At the MACE-MPA-0 (machine-learned potential) level, MgCrF4 in Cmmm shows a lowest ω_opt(Γ) (< 0 if imaginary) of -196.5 cm⁻¹.
At the DFT-r2SCAN level, AlIn3O6 in R32 (R3 order with 38% unlike pairs) shows an energy difference ΔE with respect to the R3 arrangement having 50% dissimilar-atom pairs of 3.511 meV/atom.
According to DFT-PBE, manganese gallium germanide (MnGaGe) in P4/nmm, No. 129 has a DOS within ~0.2 eV of EF of 0.587 states/eV per atom and a largest single-site spin moment (m_max) of 1.913 μB. Measurements on it find an ordered moment of 1.66 μB (Cu2Sb type, for Mn, M(I) site).
At the B3LYP level, CaCd2As2 in P-3m1 (on the lattice of CaCd2P2) shows a calculated lowest direct bandgap of 1.772 eV.
According to DFT-PBE, rhombohedral lanthanum oxyfluoride has a unit-cell edge length a of 4.062 Å, a c lattice constant of 20.35 Å, a ρ_calc of 5.959 g/cm3, an average nearest-neighbor distance of 2.465 Å and a shortest La nearest-neighbor distance of 2.402 Å. Measurements on it find a = 4.051, c = 20.038 Å (γ). Measurements on LaOF (CaF2 type, Fm-3m) find a density of 6 g/cm³ (X-ray density from lattice constants, X-ray diffraction).
According to PBE+D3, B1 silver fluoride has a mean magnitude of the group velocity on the Fermi surface of 2.009 10⁵ m/s.
At the Buckingham (force field) level, anatase TiO2 in I41/amd (-1% biaxial strain in the (100) plane) shows an average volume per atom of 11 Å³ per atom. Measurements on unstrained TiO2 (I41/amd) find a volume of 11.36 Å³/atom (diffraction).
At the BLYP level, ruthenium iridium oxide (RuIrO4) in P-421m, No. 113 ((110) in-plane biaxial strain of +3%) shows a DOS within ~0.4 eV of EF of 0.512 states/eV per atom.
According to rigid-ion Morse (force field), Mg4ZnO5 in I4/mmm (remark: without LO-TO splitting) has a highest phonon wavenumber at q = 0 (without LO–TO splitting) of 683 cm⁻¹.
At the SCAN level, bismuth vanadium selenide (BiVSe4) in Cm, No. 8 shows an average volume per atom of 25 Å³ per atom.
According to DFT-PBE, Ti7TaSiC3 in Cm, No. 8 ([001], [010] shear strain component = +3%) has an average nearest-neighbor distance of 2.136 Å, a minimum distance from Ta to its nearest neighbors of 2.127 Å and a maximum first-shell Ta–neighbour separation r_max of 2.138 Å.
At the SCAN level, Cd2SeS in P-4m2, No. 115 (remark: doubtful: the result may have an error that comes from the set-up or the analysis; without LO-TO splitting) shows a highest phonon wavenumber at q = 0 (without LO–TO splitting) of 254 cm⁻¹.
At the rVV10 level, GeSiO4 in P21, No. 4 ((001) in-plane biaxial strain of -1%) (remark: doubtful: it includes the strain energy of another functional's geometry) shows a ΔE vs. the undeformed cell of -1.097 meV/atom.
According to DFT (LDA), CsCl-type IrAl (remark: doubtful) has a DOS within ~0.2 eV of EF of 0.300 states/eV per atom.
At the MACE-MPA-0 (machine-learned potential) level, PbSi4CGe4 in Imm2, No. 44 (remark: without LO-TO splitting) shows a highest phonon wavenumber at q = 0 (without LO–TO splitting) of 489 cm⁻¹.
According to DFT-PBE, Ge3Si3N8 in Imm2, No. 44 ((100) in-plane biaxial strain of +1.5%) has an average volume per atom of 10 Å³ per atom.
At the DFT-PBEsol level, α-rhodium(III) oxide shows an orientationally averaged effective hole mass (harmonic average) of 2.096 mₑ.
According to DFT-r2SCAN, antiperovskite Lu3InN in Pm-3m has a calculated energy band gap of 0.0 eV.
At the DFT-PBE level, frohbergite (iron ditelluride) (ε = +2% along [010], all other strain components zero) (remark: doubtful: the gap is so narrow that the bands may be crossed or inverted) shows a calculated energy band gap of 0.1 eV. Experiment gives unstrained FeTe2 (Pnnm) a band gap of 0.35 eV (electrical transport).
At the DFT-PBE level, SrCaTiSnO6 in P4mm, No. 99 (remark: doubtful) shows an orientationally averaged effective hole mass (harmonic average) of 1.266 mₑ.
According to DFT-PBEsol, half-Heusler ThNiSn has a lowest ω_opt(Γ) (< 0 if imaginary) of 148.1 cm⁻¹.
According to DFT-PBEsol, barium zirconium tin oxide (Ba2ZrSnO6) in P4/mmm, No. 123 ((001) in-plane biaxial strain of -0.5%) has a perpendicular strain ε⊥ along the (001) normal of 0.286 %.
According to PET-OMat-S+D3(BJ) (machine-learned potential), hafnium zirconium selenide (HfZrSe4) in C2/m, No. 12 has an average volume per atom of 24 Å³ per atom.
At the PET-OMat-S (machine-learned potential) level, SnSi5 in I-4m2 (on the lattice of GeSi5) shows a bulk modulus of 105 GPa.
At the DFT-r2SCAN level, lanthanum yttrium aluminum oxide (La2YAlO6) in C2/m, No. 12 (lattice parameters set to La2ScAlO6 values) shows a me* of 1.01 mₑ.
According to MACE-MPA-0 (machine-learned potential), intermetallic RhCu in P-6m2, No. 187 has a lowest ω_opt(Γ) (< 0 if imaginary) of 105.8 cm⁻¹.
At the DFT-PBEsol level, potassium tantalum niobium oxide (K2TaNbO6) in Amm2, No. 38 shows a maximum first-shell Nb–neighbour separation r_max of 2.107 Å.
According to DFT-PBEsol, intermetallic Pd2ZnBi in Fm-3m, No. 225 has a DOS within ~0.2 eV of EF of 0.285 states/eV per atom, a mean magnitude of the group velocity on the Fermi surface of 7.904 10⁵ m/s, a Voigt–Reuss–Hill shear modulus of 10.71 GPa, an isotropic Young's modulus in the Voigt–Reuss–Hill (VRH) scheme of 31.24 GPa, an elastic stiffness coefficient c11 of 142.7 GPa and an elastic stiffness coefficient c12 of 118.3 GPa.
According to SevenNet-l3i5+D3(BJ) (machine-learned potential), indium gallium selenide (In3GaSe4) in P3m1, No. 156 has a bulk modulus of 28 GPa.
At the Tersoff (force field) level, GeSi11 in Pmm2 (+1% uniaxial strain along [010]) shows a ΔE vs. the undeformed cell of 0.883 meV/atom and a uniaxial stress (+ tensile, − compressive) of 1.401 GPa.
At the PET-MAD-S 1.6 (machine-learned potential) level, intermetallic LaCu4Al8 in I4/mmm, No. 139 shows a formation enthalpy of -0.3 eV atom⁻¹.
According to PET-OMAD-S (machine-learned potential), rubidium indium selenide (RbIn3Se2) in P6/mmm, No. 191 has a bulk modulus of 29 GPa.